Simulation summary

formula  symmetry  case  functional  remark  result  experiment
chalcopyrite AgInS2  I-42d  -  HSE06  -  lowest zone-centre optic mode frequency (negative when imaginary) 38.79 cm-1  -
tetragonal AuPt2Zn  No. 119  -  SG4  -  density of states N(E) averaged over approximately E_F ± 0.2 eV 0.594 states/eV per atom; average band velocity magnitude at E_F 4.168 10⁵ m/s  -
cubic PtSTe  No. 216  -  PET-OMat-S (machine-learned potential)  -  ΔE_f -0.37 eV per atom  -
monoclinic InAlBP3  No. 8  +2.4% strain applied along the [010] axis  PBEsol  -  longest Al bond length in the first coordination shell 2.370 Å; average transverse strain -0.463 %  -
tetragonal LuGeS  No. 129  -  r2SCAN  -  density of states N(E) averaged over approximately E_F ± 0.2 eV 0.288 states/eV per atom; Hill shear modulus 60.63 GPa; E_VRH 148.9 GPa; elastic stiffness constant C11 199.8 GPa; elastic stiffness constant C12 49.80 GPa; elastic stiffness constant C13 38.87 GPa  -
Sr2K2AsPO8  Amm2  -  PBEsol  -  static dielectric constant 12.0  -
cubic Sr2ScNbO6  No. 225  -  HSE06+BSE  -  binding energy of the lowest zero-momentum exciton 0.521 eV; refractive index at λ = 589 nm from the Bethe–Salpeter equation 2.274  -
rhombohedral LiAgNb2O6  No. 146  -  r2SCAN  -  V/N 11.7 Å³/atom  -
BiSbAs2  R3m  -0.5% uniaxial strain along [1-100]  optPBE-vdW  doubtful  average band velocity magnitude at E_F 4.824 10⁵ m/s  -
orthorhombic gallium monoxide  No. 71  external pressure of 2 GPa  HSE06  -  calculated E_g (direct) 3.242 eV  -
Co2Ni3Ag  P4/mmm  -1.5% biaxial strain in the (001) plane  SevenNet-0 (machine-learned potential)  -  V/N 12.0 Å³/atom  -
Al2Ga2PAs2Sb  P1  -  HSE06  -  mean interatomic distance between aluminum and its 4 nearest neighbouring atoms 2.489 Å  -
CdZn3S3Se  R3m  -  SevenNet-0 (machine-learned potential)  -  lowest zone-centre optic mode frequency (negative when imaginary) 42.29 cm-1  -
monoclinic Be3Cd2STe4  No. 8  -  PBEsol  doubtful  average high-frequency dielectric constant 8.065; directionally averaged long-wavelength refractive index 2.840  -
V2WNb2  R-3m  -  r2SCAN  -  product of resistivity and electron mean free path along the c direction 6.696 10⁻¹⁶ Ω m²  -
tetragonal CsCoO2  No. 129  -  LDA+U  not the ground state; doubtful: it relaxed to a cell whose proportions differ from the given one's by over 8%  V/N 16.1 Å³/atom  -
hexagonal TiBiTe2  No. 187  -  HSE06  -  ΔE_f -0.51 eV per atom  -
hexagonal TiRu7  No. 187  -  SevenNet-0 (machine-learned potential)  -  ΔE_f -0.03 eV per atom  -
L-Mg2NF  -  (110) plane strained biaxially by +2%, remaining dimensions unchanged  HSE06@PBE  -  calculated E_g (direct) 3.364 eV  -
YSc3In4  I4/mmm  -  SevenNet-l3i5 (machine-learned potential)  -  V/N 23.7 Å³/atom  -
hexagonal LaCd5  No. 191  -  PET-OMat-S (machine-learned potential)  -  ΔE_f -0.23 eV per atom  -
cubic TiAu3  No. 221  -  HSE06  -  density of states N(E) averaged over approximately E_F ± 0.2 eV 0.508 states/eV per atom; degree of spin polarisation around E_F 28.90 %; elastic stiffness constant C11 156.2 GPa; elastic stiffness constant C12 159.4 GPa; elastic stiffness constant C44 -32.71 GPa; maximum atom-resolved spin moment 1.637 μB  -
orthorhombic RuNiGaSi  No. 47  -  HSE06  -  V/N 12.2 Å³/atom  -
monoclinic Cd2Ge2P3Sb  No. 5  -  r2SCAN0  -  calculated energy band gap 1.83 eV  -
MgZn4Se5  I-4  -  r2SCAN  -  electron effective mass m* 0.15 m₀  -
Zn4Hg3S6Se  R3m  at 1 GPa  r2SCAN  -  unit-cell parameter a 3.943 Å; c 69.38 Å; ρ_calc 6.051 g/cm3; mean nearest-neighbour distance 2.383 Å; mean distance d_avg of the 4 nearest atoms from the Zn site 2.365 Å  -
orthorhombic Ni3PtAl4  No. 47  -  r2SCAN  -  ρ_calc 7.967 g/cm3; mean nearest-neighbour distance 2.495 Å; unit-cell parameter a 2.999 Å; lattice parameter b 4.088 Å; c 8.145 Å; d_avg (Ni site to first-shell neighbours) 2.653 Å  -
zinc-blende CdS  F-43m  -2% uniaxial strain along [001]  PBEsol  -  V/N 24.6 Å³/atom  unstrained CdS (F-43m): volume = 24.81 Å³/atom (diffraction)
rhombohedral MgBeZn2Te4  No. 160  (10-10) biaxial strain, ε = -0.8%  PBEsol  -  lowest zone-centre optic mode frequency (negative when imaginary) 30.52 cm-1  -
wurtzite zinc sulphide  No. 186  shear strain of +2.25% between the [0001] and [1-100] directions  SG4  -  total energy per atom referenced to zero strain 0.832 meV atom⁻¹; shear stress τ 0.612 GPa  -
fcc iridium  No. 225  (111) biaxial strain, ε = +0.8%  PBEsol  -  V/N 14.2 Å³/atom  unstrained Ir (Fm-3m): volume = 14.15 Å³/atom (diffraction)
trigonal InGa2TeSe2  No. 156  (0001) biaxial strain, ε = +3.6%  HSE06+D3(BJ)  -  calculated energy band gap 0.28 eV  -